Calculated properties

With r2SCAN+SOC, we obtain for a titanium atom occupying a hafnium lattice site (Ti<sub>Hf</sub>) in Hf<sub>2</sub>Mg<sub>3</sub> (R-3m, no. 166) (1 of 14 replaced) a density of states within about 0.4 eV of the Fermi level of 0.602 states/eV per atom.
With PBEsol, we obtain for a neutral missing tungsten atom (v<sub>W</sub>) in MoWS<sub>3</sub>Se (Imm2, no. 44) (24-atom simulation cell, with respect to the elemental phases) (remark: doubtful: it includes the strain energy of another functional's geometry) a formation energy of 5.23 eV.
Calculations on a two-dimensional (2D) nanosheet of MoWSTe<sub>3</sub> (P2<sub>1</sub>/m, no. 11) (thickness of 2 layers) with HSEsol yield a calculated band gap of 1.23 eV.
Calculations on a neutral chlorine-on-bromine antisite (Cl<sub>Br</sub>) in RuCs<sub>2</sub>Cl<sub>2</sub>Br<sub>4</sub> (I4/mmm, no. 139) (36-atom host supercell) with PBEsol yield a density of states within about 0.4 eV of the Fermi level of 0.464 states/eV per atom, a spin polarisation near the Fermi level of -86.85 %, a net spin moment of the cell of 8 μB and a largest spin moment on one atom of 1.301 μB.
Calculations on In8Si3GeO4 (C2) with PBEsol yield a volume of 21.2 Å³ per atom.
Calculations on CoCa<sub>2</sub>TeO<sub>6</sub> (P2<sub>1</sub>/c, no. 14) with HISS yield a calculated widest gap near the Fermi level of 4.480 eV, a calculated gap between filled and empty levels of 4.480 eV and a largest spin moment on one atom of 2.721 μB. Experiment gives CoCa2TeO6 (P21/c) an ordered moment of 2.37 μB (for Co, at 2.2 K, by neutron diffraction, on a powder).
Calculations on a neutral missing bismuth atom (v<sub>Bi</sub>) (8-fold site) in Bi<sub>3</sub>Ca<sub>4</sub>Ba<sub>2</sub>F<sub>2</sub> (I4/mmm, no. 139) (33-atom simulation cell, with respect to the elemental phases) with r2SCAN+SOC (remark: doubtful: it includes the strain energy of another functional's geometry) yield a formation energy of 4.08 eV.
Calculations on the (100) surface of Pt8In (I4/mmm) (16.8 Å film) with r2SCAN yield a surface energy of 2.11 J/m².
Calculations on Sn<sub>3</sub>Y<sub>4</sub>Si<sub>5</sub> (C2, no. 5) with r2SCAN (remark: doubtful: it includes the strain energy of another functional's geometry) yield a formation energy of -0.42 eV per atom.
With HISS, we obtain for the (100) face of Sn<sub>3</sub>In (I4/mmm, no. 139) (d<sub>slab</sub> = 7.0 Å) a work function of 4.09 eV.
With HSE06+D3(BJ), we obtain for Sb substituting for Sn (site 2 of 3) in HfSn3S8 (Pm) (1 in 6) (remark: doubtful: it includes the strain energy of another functional's geometry) a substitution energy of 0.86 eV.
Calculations on a vanadium atom occupying a rhenium lattice site (site 1 of 2) in MoRe<sub>3</sub>O<sub>12</sub> (Pmmm, no. 47) (1 of 6 replaced) with r2SCAN yield a lattice constant a of 3.810 Å, a lattice constant b of 5.300 Å, a lattice constant c of 10.60 Å, a mean distance from the doped site to its 6 nearest neighbours of 1.875 Å and a change in volume per atom of -0.291 %.
With GFN1-xTB (tight binding), we obtain for Ag<sub>2</sub>MgI<sub>4</sub> (I-42m, no. 121) a hole mass (harmonic mean over directions) of 0.881 m_e, a shear modulus (Hill average) of 6.01 GPa, a Young's modulus (Hill average) of 15.47 GPa, an elastic constant C11 of 16.03 GPa, an elastic constant C12 of 9.37 GPa and an elastic constant C13 of 9.83 GPa.
Calculations on the (100) face of HgBa<sub>2</sub>Sb<sub>2</sub> (Cmc2<sub>1</sub>, no. 36) (d<sub>slab</sub> = 7.3 Å) with HSE06 yield a mean distance to the nearest neighbour of 3.062 Å, a distance between the film's outermost nuclei of 6.693 Å and a shortest distance between two atoms of 2.707 Å.
With r2SCAN, we obtain for the (10-10) surface of YbAuSb (P63mc) (12.1 Å film) a work function of 4.18 eV.
With r2SCAN, we obtain for Hg<sub>4</sub>CdSe<sub>4</sub>Te (I-4m2, no. 119) a formation energy of -0.32 eV per atom.
With LDA, we obtain for a palladium atom occupying a silver lattice site (Pd<sub>Ag</sub>) (site 3 of 3) in AlCu<sub>3</sub>Ag<sub>3</sub> (R3m, no. 160) (1 of 12 replaced) (remark: doubtful: it includes the strain energy of another functional's geometry) a substitution energy of -0.43 eV.
With r2SCAN, we obtain for a neutral Mn vacancy in MnAu5Al (P4/mmm) (28-atom cell) a density of states within about 0.4 eV of the Fermi level of 0.297 states/eV per atom, a spin polarisation near the Fermi level of -2.32 %, a net spin moment of the cell of 4.728 μB and a largest spin moment on one atom of 4.531 μB.
Calculations on Ga substituting for In (next to 4 Au and 2 Ni) in NiAu5In4 (P-1) (1 in 12) with r2SCAN (remark: doubtful: the k-mesh, or the interpolation on it, may be too coarse) yield a lattice constant a of 3.889 Å and a lattice constant c of 9.802 Å.
Calculations on L12 Co<sub>3</sub>V with LDA yield a density of states within about 0.4 eV of the Fermi level of 0.971 states/eV per atom.
Calculations on an iridium atom occupying a tantalum lattice site (Ir<sub>Ta</sub>) in Ta<sub>2</sub>Si (I4/mcm, no. 140) (1 of 16 replaced) with PBEsol yield a density of states within about 0.4 eV of the Fermi level of 0.580 states/eV per atom.
With vdW-DF-cx, we obtain for a molybdenum atom occupying an iridium lattice site (Mo<sub>Ir</sub>) (site 2 of 2) in IrTa (Pmma, no. 51) (1 of 12 replaced) (remark: doubtful: it includes the strain energy of another functional's geometry) a substitution energy of 1.57 eV.
Calculations on a neutral missing platinum atom (v<sub>Pt</sub>) in PtCo<sub>2</sub>Rh (P4/mmm, no. 123) (32-atom simulation cell, with respect to the elemental phases) with MACE-MPA-0 (machine-learned potential) yield a formation energy of 2.34 eV.
With HSE06, we obtain for a silver atom occupying a potassium lattice site (Ag<sub>K</sub>) in GaLiK<sub>2</sub>F<sub>6</sub> (Fm-3m, no. 225) (1 of 6 replaced) a lattice constant a of 7.976 Å, a mean distance from the doped site to its 12 nearest neighbours of 2.802 Å and a change in volume per atom of -1.060 %.
With HSEsol, we obtain for a neutral selenium-on-tin antisite (Se<sub>Sn</sub>) in a sheet of SnPdSe<sub>4</sub> (36-atom host supercell) a calculated widest gap near the Fermi level of 1.241 eV and a calculated gap between filled and empty levels of 1.241 eV.
Calculations on a manganese atom occupying a molybdenum lattice site (Mn<sub>Mo</sub>) in Mo<sub>2</sub>C (P-31m, no. 162) (1 of 18 replaced) with HSE06 yield a density of states within about 0.4 eV of the Fermi level of 0.431 states/eV per atom, a spin polarisation near the Fermi level of 1.66 %, a net spin moment of the cell of 4.2 μB and a largest spin moment on one atom of 3.774 μB.
With r2SCAN+SOC, we obtain for a neutral titanium-on-copper antisite (Ti<sub>Cu</sub>) in CuRu<sub>2</sub>Ti<sub>3</sub> (P4/mmm, no. 123) (24-atom simulation cell, with respect to the elemental phases) (remark: doubtful: it includes the strain energy of another functional's geometry) a formation energy of 0.79 eV.
Calculations on RhBaSbO<sub>6</sub> (P312, no. 149) with SevenNet-l3i5 (machine-learned potential) yield an elastic constant C44 of 33.61 GPa and a Poisson's ratio (Hill average) of 0.317.
Calculations on As substituting for S (site 1 of 2) in KIrS2 (R3m) (1 in 14) with HSE06 yield a calculated widest gap near the Fermi level of 1.825 eV and a calculated gap between filled and empty levels of 0.000 eV.
Calculations on the (110) face of CoMnO<sub>4</sub> (Imma, no. 74) (d<sub>slab</sub> = 4.0 Å) with PBEsol yield a calculated band gap of 0.00 eV.
With r2SCAN+SOC, we obtain for the (110) face of PdTaTiHf (P4mm, no. 99) (d<sub>slab</sub> = 11.4 Å) a work function of 4.14 eV.
Calculations on a neutral missing lanthanum atom (v<sub>La</sub>) (site 2 of 3) in OsLa<sub>6</sub>I<sub>10</sub> (P-1, no. 2) (34-atom host supercell) with r2SCAN yield a net spin moment of the cell of 1 μB and a largest spin moment on one atom of 0.072 μB.